Computed values

1. ordered Sc₀.₅In₀.₅N (space group P4/mmm), -1.5% [100] uniaxial strain, lateral dimensions fixed: HSE06 hybrid DFT calculated E_gap 1.74 eV
2. YSc2Ga3N6 (space group C2), on the lattice of YSc2Al3N6: DFT (PBEsol) calculated E_gap 1.29 eV
3. BiInBr₆, atomically thin sheet, in-plane εxx = εyy = +1.2%: HSE06 hybrid DFT calculated E_gap 4.00 eV
4. Ba₃Al₂Sn₂ (space group Immm): DFT (PBEsol) calculated E_gap 0.00 eV
5. T1-phase NaNbO₃: PBE+D2 calculated E_gap 1.86 eV [lab value: NaNbO3 (Pbcm): band gap = 3.4 eV (photoconductivity)]
6. ordered Ge₀.₅Si₀.₅O₂ (space group Cmmm), under 6 GPa pressure: GW (G0W0 from PBE) calculated E_gap 6.05 eV
7. VTi3Si2Ge2 (space group Pm), -2.4% biaxial strain in the (010) plane: vdW-DF-cx calculated E_gap 0.00 eV
8. ordered Ga₀.₂₅Al₀.₇₅N (space group P4̄3m), under 8 GPa pressure: GW (G0W0 from PBE) calculated E_gap 4.82 eV [lab value: Ga0.25Al0.75N (alloy, P63mc): band gap = 5.2 eV (film, doped, 295 K, photoluminescence)]
9. LaScTa₂O₈ (space group P2): DFT (PBEsol) calculated E_gap 3.89 eV
10. tetragonal BiOBr: GW (G0W0 from LDA) calculated E_gap 3.37 eV [lab value: band gap = 2.8 eV (matlockite (PbFCl type), approximate)]
11. In2Ga2S3Se (space group P3m1), +0.5% biaxial strain in the (0001) plane: HSE06@PBE calculated E_gap 1.49 eV
12. PtPd₃Ni₂Si₃ (space group Amm2): MS2 calculated E_gap 0.00 eV
13. ordered Sn₀.₅Ge₀.₅Sb₄Te₇ (space group P2/m): r2SCAN+rVV10 (remark: doubtful: the gap is so narrow that the bands may be crossed or inverted) calculated E_gap 0.10 eV
14. Ta₃NiSi₄ (space group Pm), (001) in-plane biaxial strain of -4.5%: DFT (PBEsol) calculated E_gap 0.00 eV
15. ordered Ga₀.₇₅Al₀.₂₅P₀.₁₂₅As₀.₈₇₅ (space group P3m1): DFT (PBEsol) calculated E_gap 0.62 eV
16. Ga4TeSe3 (space group P-3m1), +2.25% shear strain between [11-20] and [0001]: HSE06@PBE calculated E_gap 1.32 eV
17. PdCoNi₆ (space group P4/mmm): DFT (PBE) calculated E_gap 0.00 eV
18. ordered WSe₁.₅Te₀.₅, atomically thin sheet, uniaxially strained in-plane by +3%, normal to a shortest lattice vector: HSE06@PBE calculated E_gap 1.92 eV
19. berlinite (AlPO₄), -3% [112̄0] uniaxial strain: HSE06@PBE calculated E_gap 7.67 eV [lab value: unstrained AlPO4 (phase not stated): optical gap = 8.1 eV]
20. Li₂MnO₂F (space group Cc), +2% equibiaxial strain in (001), other strain components zero: DFT (PBEsol) calculated E_gap 0.31 eV
21. 2H-YCuO₂, under 9 GPa pressure: HSE06 hybrid DFT calculated E_gap 4.07 eV [lab value: YCuO2 (phase not stated) at ambient pressure: optical gap = 3.5 eV]
22. NiCuAl₂ (space group P2/m): revPBE calculated E_gap 0.00 eV
23. TaSbO₅ (space group Pm), +3.6% [010] uniaxial strain: GW (G0W0 from PBEsol) calculated E_gap 2.00 eV
24. LaAl2Ge2 (space group P-3m1), +0.75% biaxial strain in the (0001) plane: DFT (PBE) calculated E_gap 0.00 eV [lab value: unstrained LaAl2Ge2 (P-3m1): band gap = 0 eV (a metal, no gap)]